Computed values

Within GGA-PBEsol, stannite Cu2ZnSnS4 (under uniaxial strain of -1.6% in the [001] direction) is found to have a strain energy of 0.858 meV atom⁻¹ and a uniaxial stress (tension positive) of -0.826 GPa.
MgVO3 [Cmcm] was studied in vdW-DF, where its calculated band-gap energy equals 1.20 eV.
Within PET-OMat-S (machine-learned potential), Ti2RuAl3 [I-4m2] (+1.2% (001) biaxial strain) is found to have a strain energy of 2.259 meV atom⁻¹ and a ⟨σ_∥⟩ (tension positive) of 2.228 GPa.
A sheet of Fe2PbGeI2 (cell parameters taken from Al2PbGeI2) was studied in GGA-PBEsol, where its mean density of states in a window of roughly ±0.2 eV centred on E_F equals 0.948 states/eV per atom, its DOS spin polarization near E_F equals -55.62 % and its maximum site-projected spin moment equals 2.725 Bohr magnetons.
Experimentally, unstrained ZnSe (P63mc) has a volume of 22.39 Å³/atom (diffraction). Within GGA-PBE, wurtzite ZnSe [P63mc] (-2.4% (10-10) biaxial strain) is found to have an average volume per atom of 23.0 Å³/atom.
Within GGA-PBE, RbLaZr2O6 [Amm2] is found to have an a-axis length of 8.388 angstrom, a cell length b of 5.887 angstrom, a c lattice constant of 5.945 angstrom, a mass density of 5.688 g/cc, a mean nearest-neighbour distance of 2.204 angstrom and a minimum first-shell coordination distance d_min of Zr of 2.067 angstrom.
Within MACE-MPA-0+D3(BJ) (machine-learned potential), Na4CuPdF8 [P-1] is found to have an average volume per atom of 13.0 Å³/atom.
Within revPBE, AlVC2 [R3m] is found to have an electron band mass of 0.67 m_0.
cubic KNbO3 (biaxially strained by +2% in the (001) plane, cell otherwise fixed) was studied in LAK, where its strain energy equals 13.55 meV atom⁻¹ and its ⟨σ_∥⟩ (tension positive) equals 8.582 GPa.
Cs2NaCoF6 [Fm-3m] (-1.5% uniaxial strain along [111]) was studied in r²SCAN (remark: doubtful: the average over energy may be far from the value at the Fermi level itself, and can even change the other way), where its mean density of states in a window of roughly ±0.2 eV centred on E_F equals 0.760 states/eV per atom.
Experiment gives SiZrO4 (tetragonal, I41/amd) a formation enthalpy of -1990 kJ/mol. SiZrO4 [Cmmm] was studied in GGA-PBEsol, where its formation energy per atom equals -2.94 eV atom⁻¹.
Within PET-OMat-S (machine-learned potential), Ga2Al2Sb3P [P3m1] (+3% biaxial strain in the (0001) plane) is found to have a strain energy of 17.38 meV atom⁻¹ and a ⟨σ_∥⟩ (tension positive) of 3.153 GPa.
TiMo3N4 [P2/m] (biaxially strained by +1.6% in the (001) plane, cell otherwise fixed) was studied in SevenNet-l3i5 (machine-learned potential), where its strain energy equals 10.28 meV atom⁻¹ and its ⟨σ_∥⟩ (tension positive) equals 9.808 GPa.
SiGe5Sb8 [Pm] was studied in PET-OMat-S (machine-learned potential), where its formation energy per atom equals 0.26 eV atom⁻¹.
SnSiO4 [I-4] was studied in AM05, where its calculated band-gap energy equals 3.37 eV.
Within rev-vdW-DF2, Sn2MgO3 [P4/nmm] is found to have an average volume per atom of 17.6 Å³/atom.
RuRhCo2Al4 [Pmm2] was studied in GGA-PBEsol, where its a-axis length equals 2.927 angstrom, its cell length b equals 4.096 angstrom, its c lattice constant equals 16.36 angstrom, its mass density equals 7.277 g/cc, its mean nearest-neighbour distance equals 2.477 angstrom and its minimum first-shell coordination distance d_min of Co equals 2.419 angstrom.
Within r²SCAN, NbV4Mo [F-43m] (remark: doubtful) is found to have a mean density of states in a window of roughly ±0.2 eV centred on E_F of 0.457 states/eV per atom.
In3AlN4 [Pm] (+1.5% (100) biaxial strain) was studied in r2SCAN+D4, where its hole effective mass (harmonic mean over directions) equals 0.273 m_0.
Within SevenNet-0 (machine-learned potential), Fe5Co4Pt [P4/mmm] (remark: doubtful: it relaxed to a cell whose proportions differ from the given one's by over 8%) is found to have an average volume per atom of 11.8 Å³/atom.
Within MACE-MPA-0 (machine-learned potential), Al2NiAg [R3m] is found to have a K_0 of 103 GPa.
AlBiO3 [R-3] (+2.4% (0001) biaxial strain) was studied in PBE+D3(BJ) (remark: doubtful: the reference from which the result counts may be unsound), where its strain along the (0001) plane normal equals -5.998 %.
Within GGA-PBE, Sn3Ge3N8 [C2] (+1% uniaxial strain along [100]) (remark: doubtful) is found to have a hole effective mass (harmonic mean over directions) of 1.554 m_0.
Within PET-OMAD-S (machine-learned potential), AuPd4 [R-3m] (remark: without LO-TO splitting) is found to have a top zone-centre optical mode of 220 1/cm.
Na2AgI3 [P-3m1] was studied in HSE06@PBE, where its calculated band-gap energy equals 3.57 eV.
PdAuSn8 [C222] (+1.5% (100) biaxial strain) was studied in r²SCAN, where its ⟨σ_∥⟩ (tension positive) equals 1.287 GPa.
W5MoN6 [Imm2] (+4.5% (001) biaxial strain) was studied in GGA-PBEsol, where its mean density of states in a window of roughly ±0.4 eV centred on E_F equals 0.530 states/eV per atom, its strain energy equals 88.79 meV atom⁻¹ and its ⟨σ_∥⟩ (tension positive) equals 28.96 GPa.
BaSrHfZrO6 [P4/nmm] (under +4.5% shear between [001] and [110]) was studied in PBE0@PBE, where its calculated direct gap E_g,dir equals 5.780 eV.
In3Ga5TeSe7 [Cm] (+1.6% biaxial strain in the (100) plane) was studied in HSE06@PBE, where its calculated band-gap energy equals 0.73 eV.
Within GGA-PBEsol, PdP2 [C2/c] (+1% biaxial strain in the (001) plane) is found to have a lowest optical phonon frequency at Γ (imaginary shown as negative) of 121.1 1/cm.
Within PBE+D3(BJ), MoSeS [P-3m1] (+3.6% (0001) biaxial strain) is found to have a strain energy of 34.00 meV atom⁻¹ and a ⟨σ_∥⟩ (tension positive) of 7.894 GPa.
GeSi2O6 [C222] (+1.5% (001) biaxial strain) was studied in MACE-MPA-0+D3(BJ) (machine-learned potential), where its average volume per atom equals 14.8 Å³/atom.